Computed values

PBEsol run on orthorhombic SnSiGe2 in Fmm2, orthorhombic, +1% (001) biaxial strain finished: unit-cell parameter a = 4.168 Å, b = 9.984 Å, lattice constant c = 10.19 Å, calculated density = 4.576 g/cc, mean nearest-neighbour distance = 2.466 Å, minimum first-shell coordination distance d_min of Si = 2.431 Å
PBE run on orthorhombic zinc metasilicate (ZnSiO3) in Imm2, orthorhombic, under uniaxial strain of -1% in the [010] direction finished: unit-cell parameter a = 2.780 Å, b = 10.91 Å, lattice constant c = 5.934 Å, calculated density = 5.220 g/cc, mean nearest-neighbour distance = 1.848 Å, minimum first-shell coordination distance d_min of Zn = 2.004 Å [experimental value: unstrained ZnSiO3 (ilmenite, R-3): density = 5.253 g/cm³ (X-ray density, powder X-ray diffraction)]
r²SCAN run on cubic perovskite barium metastannate, -1.5% (111) biaxial strain finished: unit-cell parameter a = 4.107 Å, calculated density = 7.288 g/cc, mean nearest-neighbour distance = 2.219 Å, minimum first-shell coordination distance d_min of Sn = 2.054 Å, largest Sn–ligand distance in the first coordination shell = 2.054 Å, relative change in the (111) interplanar spacing = 0.952 % [experimental value: unstrained BaSnO3 (cubic, Pm-3m): a = 4.117 Å, density = 7.23 g/cm³ (calculated from lattice constant)]
PBEsol run on rhombohedral AgLiSb2Cl12 in R-3m, rhombohedral, at 5 gigapascals finished: unit-cell parameter a = 6.699 Å, lattice constant c = 33.27 Å, calculated density = 3.019 g/cc, mean nearest-neighbour distance = 2.362 Å, avg. 1NN shell distance (Cl site) = 2.355 Å
LDA run on Li2CuO2 in C2/c, -0.5% uniaxial strain along [100] finished: unit-cell parameter a = 4.684 Å, b = 8.985 Å, lattice constant c = 4.639 Å, calculated density = 3.800 g/cc, mean nearest-neighbour distance = 1.864 Å, minimum first-shell coordination distance d_min of Cu = 1.816 Å [experimental value: unstrained Li2CuO2 (Immm): density = 3.68 g/cm³ (single crystal, X-ray diffraction)]
r²SCAN run on orthorhombic SnGe9 in Imm2, orthorhombic finished: unit-cell parameter a = 4.077 Å, b = 20.39 Å, lattice constant c = 5.764 Å, calculated density = 5.353 g/cc, mean nearest-neighbour distance = 2.473 Å, minimum first-shell coordination distance d_min of Sn = 2.592 Å
PBE run on Pt2NiGe2 in Amm2 finished: unit-cell parameter a = 7.502 Å, b = 3.472 Å, lattice constant c = 11.95 Å, calculated density = 12.68 g/cc, mean nearest-neighbour distance = 2.503 Å, minimum first-shell coordination distance d_min of Ge = 2.455 Å
r²SCAN run on monoclinic InAlN2 in Cm, monoclinic finished: unit-cell parameter a = 12.19 Å, b = 3.306 Å, lattice constant c = 7.920 Å, calculated density = 5.490 g/cc, mean nearest-neighbour distance = 1.954 Å, lattice angle β of the conventional cell = 105.1 deg
rev-vdW-DF2 run on trigonal CuGe2SnO5 in P3m1, trigonal, under uniaxial strain of -0.75% in the [1-100] direction finished: unit-cell parameter a = 3.159 Å, lattice constant c = 15.25 Å, calculated density = 5.104 g/cc, mean nearest-neighbour distance = 2.011 Å, minimum first-shell coordination distance d_min of Sn = 2.090 Å, largest Sn–ligand distance in the first coordination shell = 2.117 Å
PBE run on tetragonal Er4V4Al7 in I4/mmm, tetragonal finished: unit-cell parameter a = 14.51 Å, lattice constant c = 5.588 Å
PBE run on tetragonal hafnium zirconate (HfZrO4) in I4_1/a, tetragonal, under uniaxial strain of -0.5% in the [001] direction finished: unit-cell parameter a = 5.102 Å, lattice constant c = 10.46 Å, calculated density = 8.143 g/cc, mean nearest-neighbour distance = 2.067 Å, minimum first-shell coordination distance d_min of O = 2.064 Å, largest O–ligand distance in the first coordination shell = 2.083 Å
LDA run on NiAs-type nickel monoselenide, -2% (11-20) biaxial strain finished: unit-cell parameter a = 3.590 Å, lattice constant c = 4.940 Å, calculated density = 8.115 g/cc, mean nearest-neighbour distance = 2.400 Å, minimum first-shell coordination distance d_min of Ni = 2.400 Å, largest Ni–ligand distance in the first coordination shell = 2.470 Å [experimental value: unstrained NiSe (hexagonal, P63/mmc): density = 7.2 g/cm³ (298 K); unstrained NiSe (β, hP4, P63/mmc): a = 3.66 Å]
r²SCAN run on cubic V2MoRu in Fm-3m, cubic, at 3 gigapascals finished: unit-cell parameter a = 6.023 Å, calculated density = 9.088 g/cc, mean nearest-neighbour distance = 2.608 Å, minimum first-shell coordination distance d_min of Ru = 2.608 Å, largest Ru–ligand distance in the first coordination shell = 2.608 Å, ΔV/V0 = -1.133 %
PBEsol run on Fe3TlTe3 in P63/m finished: unit-cell parameter a = 9.190 Å, lattice constant c = 4.147 Å, calculated density = 8.264 g/cc, mean nearest-neighbour distance = 2.671 Å [experimental value: a = 9.35, c = 4.223 Å (diffraction)]
PBEsol run on ZnO in P42/mnm, +3% biaxial strain in the (001) plane finished: unit-cell parameter a = 5.693 Å, lattice constant c = 3.151 Å, calculated density = 5.292 g/cc, mean nearest-neighbour distance = 1.958 Å, minimum first-shell coordination distance d_min of Zn = 1.958 Å, largest Zn–ligand distance in the first coordination shell = 2.025 Å [experimental value: unstrained ZnO (hexagonal, P63mc): density = 5.66 g/cm³]
PBE run on hexagonal RbVCl3 in P6_3/mmc, hexagonal, +0.75% (0001) biaxial strain finished: unit-cell parameter a = 7.196 Å, lattice constant c = 6.229 Å, calculated density = 2.886 g/cc, mean nearest-neighbour distance = 2.714 Å, minimum first-shell coordination distance d_min of Rb = 3.601 Å, largest Rb–ligand distance in the first coordination shell = 3.818 Å [experimental value: unstrained RbVCl3 (P63/mmc): a = 7.051, c = 5.985 Å (diffraction)]
PBEsol run on rhombohedral MgZnTe2 in R3m, rhombohedral, at 1.5 gigapascals finished: unit-cell parameter a = 4.351 Å, lattice constant c = 21.59 Å, calculated density = 4.853 g/cc, mean nearest-neighbour distance = 2.642 Å, minimum first-shell coordination distance d_min of Mg = 2.712 Å, largest Mg–ligand distance in the first coordination shell = 2.753 Å
PBE run on trigonal MgCdZnO3 in P3m1, trigonal, under uniaxial strain of -0.75% in the [1-100] direction finished: unit-cell parameter a = 3.122 Å, lattice constant c = 7.805 Å, calculated density = 6.269 g/cc, mean nearest-neighbour distance = 2.179 Å, minimum first-shell coordination distance d_min of Mg = 2.136 Å, largest Mg–ligand distance in the first coordination shell = 2.164 Å
PBEsol run on rhombohedral Hf2Nb2VC5 in R3m, rhombohedral finished: unit-cell parameter a = 3.154 Å, lattice constant c = 38.34 Å, calculated density = 9.857 g/cc, mean nearest-neighbour distance = 2.209 Å, minimum first-shell coordination distance d_min of V = 2.134 Å, largest V–ligand distance in the first coordination shell = 2.153 Å
PBEsol run on 4H-ZnS in P63mc finished: unit-cell parameter a = 3.785 Å, lattice constant c = 12.39 Å, calculated density = 4.210 g/cc, mean nearest-neighbour distance = 2.319 Å, minimum first-shell coordination distance d_min of S = 2.318 Å, largest S–ligand distance in the first coordination shell = 2.324 Å [experimental value: a = 3.82, c = 12.48 Å (4H); ZnS (α, P63mc): density = 3.98 g/cm³ (300 K)]
LDA run on Mn3CoNi8 in P4/mmm finished: unit-cell parameter a = 3.436 Å, lattice constant c = 10.42 Å, calculated density = 9.355 g/cc, mean nearest-neighbour distance = 2.430 Å, minimum first-shell coordination distance d_min of Mn = 2.430 Å, largest Mn–ligand distance in the first coordination shell = 2.450 Å
PBEsol run on rhombohedral PtRu3 in R-3m, rhombohedral finished: unit-cell parameter a = 2.684 Å, lattice constant c = 26.49 Å, calculated density = 15.03 g/cc, mean nearest-neighbour distance = 2.645 Å, minimum first-shell coordination distance d_min of Pt = 2.684 Å, largest Pt–ligand distance in the first coordination shell = 2.763 Å
PBE run on SnGe3 in P3m1 finished: unit-cell parameter a = 4.219 Å, lattice constant c = 6.972 Å, calculated density = 5.199 g/cc, mean nearest-neighbour distance = 2.551 Å, minimum first-shell coordination distance d_min of Sn = 2.626 Å, largest Sn–ligand distance in the first coordination shell = 2.694 Å
PBEsol run on orthorhombic WTiO4 in Cmmm, orthorhombic, +1% (010) biaxial strain finished: unit-cell parameter a = 6.697 Å, b = 6.830 Å, lattice constant c = 2.869 Å, calculated density = 7.484 g/cc, mean nearest-neighbour distance = 1.983 Å, minimum first-shell coordination distance d_min of O = 1.974 Å
PBEsol run on GaAlN2 in Cm finished: unit-cell parameter a = 11.55 Å, b = 3.147 Å, lattice constant c = 7.456 Å, calculated density = 4.745 g/cc, mean nearest-neighbour distance = 1.908 Å, lattice angle β of the conventional cell = 104.9 deg
PBE+D3(BJ) run on monoclinic Sn4Se5S3 in Cm, monoclinic, Cm atomic arrangement with 58% mixed pairs finished: unit-cell parameter a = 13.05 Å, b = 7.542 Å, lattice constant c = 5.939 Å, calculated density = 5.489 g/cc, mean nearest-neighbour distance = 2.649 Å, lattice angle β of the conventional cell = 90.31 deg
PBEsol run on Li4AsH in I41/a, -1.5% uniaxial strain along [001] finished: unit-cell parameter a = 5.359 Å, lattice constant c = 12.30 Å, calculated density = 1.950 g/cc, mean nearest-neighbour distance = 1.975 Å, minimum first-shell coordination distance d_min of H = 1.866 Å, largest H–ligand distance in the first coordination shell = 1.866 Å
PBE+D3(BJ) run on monoclinic IrPtS2Te2 in Cm, monoclinic, +0.75% (001) biaxial strain finished: unit-cell parameter a = 11.78 Å, b = 3.803 Å, lattice constant c = 6.546 Å, calculated density = 9.703 g/cc, mean nearest-neighbour distance = 2.500 Å, minimum first-shell coordination distance d_min of Te = 2.596 Å
PBE run on cubic SiGe7 in P-43m, cubic finished: unit-cell parameter a = 5.726 Å, calculated density = 4.745 g/cc, mean nearest-neighbour distance = 2.464 Å
PBE run on orthorhombic NbMnB2 in Amm2, orthorhombic, spin-restricted finished: unit-cell parameter a = 2.995 Å, b = 3.198 Å, lattice constant c = 8.221 Å, calculated density = 7.146 g/cc, mean nearest-neighbour distance = 2.025 Å
PBE run on InBAs2 in P-4m2, +3% biaxial strain in the (001) plane finished: unit-cell parameter a = 3.897 Å, lattice constant c = 5.705 Å, calculated density = 5.279 g/cc, mean nearest-neighbour distance = 2.334 Å, minimum first-shell coordination distance d_min of In = 2.618 Å, largest In–ligand distance in the first coordination shell = 2.618 Å
PBEsol run on RuNiGeSi in Pmn21 finished: unit-cell parameter a = 3.071 Å, b = 5.507 Å, lattice constant c = 6.263 Å, calculated density = 8.168 g/cc, mean nearest-neighbour distance = 2.359 Å